| formula | space group | functional | result | experimental value |
|---|---|---|---|---|
| (100)-oriented HfSnO4 surface | Cmmm, No. 65 | r2SCAN | adsorption energy of CO calculated with the r²SCAN functional -0.52 eV | - |
| Cu2InGaTe4 | I-4, No. 82 | HSE06 | computed lowest direct bandgap 1.16 eV; computed SOC-corrected band gap 0.91 eV | Cu2InGaTe4 (alloy, I-42d): band gap 1.27 eV (film, optical absorption) |